{"compound": "TaNbSe8", "space_group": "P422", "method": "r2SCAN meta-GGA", "a-axis lattice constant [Å]": 5.961, "lattice constant c [Å]": 6.447, "D_calc [g/cm³]": 6.564, "mean nearest-neighbour distance [Å]": 2.566, "shortest interatomic distance [Å]": 2.537}
{"compound": "CuGaBr4", "space_group": "I-4", "system": "Te_{Br}, 1 in 20", "method": "HSE06 hybrid DFT", "a-axis lattice constant [Å]": 6.097, "lattice constant c [Å]": 10.61, "average distance from the dopant site to its 2 nearest neighbors [Å]": 2.515, "atomic volume change ΔΩ/Ω0 [%]": 0.910}
{"compound": "yuanjiangite (AuSn)", "system": "Bi_{Au}, 1 in 16", "method": "r2SCAN meta-GGA", "a-axis lattice constant [Å]": 4.390, "lattice constant c [Å]": 5.677, "average distance from the dopant site to its 8 nearest neighbors [Å]": 3.054, "atomic volume change ΔΩ/Ω0 [%]": 2.869}
{"compound": "SrRh6As4", "space_group": "P-6m2", "experiment": "a = 7.214, c = 3.823 Å (diffraction)", "method": "r2SCAN meta-GGA", "a-axis lattice constant [Å]": 7.242, "lattice constant c [Å]": 3.836}
{"compound": "Fe5Al3B2", "space_group": "P4/mbm", "method": "r2SCAN meta-GGA", "a-axis lattice constant [Å]": 8.589, "lattice constant c [Å]": 2.882}
{"compound": "Ti3VAl2C2", "space_group": "P-3m1", "system": "P_{C} (site 3 of 3), 8.33% P", "method": "r2SCAN meta-GGA", "a-axis lattice constant [Å]": 3.031, "lattice constant c [Å]": 27.19, "average distance from the dopant site to its 6 nearest neighbors [Å]": 2.271, "atomic volume change ΔΩ/Ω0 [%]": 1.780}
{"compound": "Ca4Ir", "space_group": "I4_1/amd", "method": "r2SCAN meta-GGA", "a-axis lattice constant [Å]": 9.034, "lattice constant c [Å]": 8.236}
{"compound": "Hg3ZnTe4", "space_group": "I-42m", "system": "Cd_{Hg} (site 1 of 2), 1 in 12", "method": "r2SCAN meta-GGA", "a-axis lattice constant [Å]": 6.492, "lattice constant c [Å]": 12.76, "average distance from the dopant site to its 4 nearest neighbors [Å]": 2.846, "atomic volume change ΔΩ/Ω0 [%]": -0.226}
{"compound": "VWN2", "space_group": "P3m1", "system": "Ni substituting for V (site 3 of 3), 1 in 12", "method": "r2SCAN meta-GGA", "a-axis lattice constant [Å]": 2.814, "lattice constant c [Å]": 16.50, "atomic volume change ΔΩ/Ω0 [%]": 0.363}
{"compound": "Ti2Pt", "system": "(100) film, about 8 Å thick", "method": "GGA-PBEsol", "a-axis lattice constant [Å]": 3.132, "unit-cell parameter b [Å]": 9.487, "mean nearest-neighbour distance [Å]": 2.647, "out-of-plane distance between the outermost atoms [Å]": 6.165}
{"compound": "Cs2PdS2", "space_group": "Cmc2_1", "system": "Pt_{Pd}, 16.7% Pt", "method": "HSE06 hybrid DFT", "a-axis lattice constant [Å]": 3.708, "unit-cell parameter b [Å]": 12.71, "lattice constant c [Å]": 12.86, "average distance from the dopant site to its 4 nearest neighbors [Å]": 2.386, "atomic volume change ΔΩ/Ω0 [%]": -0.053}
{"compound": "Sc2GaAl2N5", "space_group": "R3m", "system": "Hg_{Al} (site 2 of 2), 1 in 8", "method": "r2SCAN meta-GGA", "a-axis lattice constant [Å]": 3.064, "lattice constant c [Å]": 36.98, "average distance from the dopant site to its 6 nearest neighbors [Å]": 2.267, "atomic volume change ΔΩ/Ω0 [%]": 2.959}
{"compound": "HfTi5N4O6", "space_group": "Cm", "system": "Ge_{Ti} (site 2 of 5), 1 in 15", "method": "HSE06 hybrid DFT", "a-axis lattice constant [Å]": 9.955, "unit-cell parameter b [Å]": 3.814, "lattice constant c [Å]": 9.917, "average distance from the dopant site to its 6 nearest neighbors [Å]": 2.050, "atomic volume change ΔΩ/Ω0 [%]": 0.001}
{"compound": "RaMnSbF", "space_group": "P4/nmm", "method": "GGA-PBEsol", "remark": "not the ground state", "a-axis lattice constant [Å]": 4.498, "lattice constant c [Å]": 9.678, "D_calc [g/cm³]": 7.153, "mean nearest-neighbour distance [Å]": 2.688, "shortest interatomic distance [Å]": 2.666}
{"compound": "BeGaAlTe4", "space_group": "I-4", "method": "r2SCAN meta-GGA", "a-axis lattice constant [Å]": 5.872, "lattice constant c [Å]": 11.80}
{"compound": "Ta3Mo", "space_group": "Fm-3m", "method": "r2SCAN meta-GGA", "a-axis lattice constant [Å]": 6.526}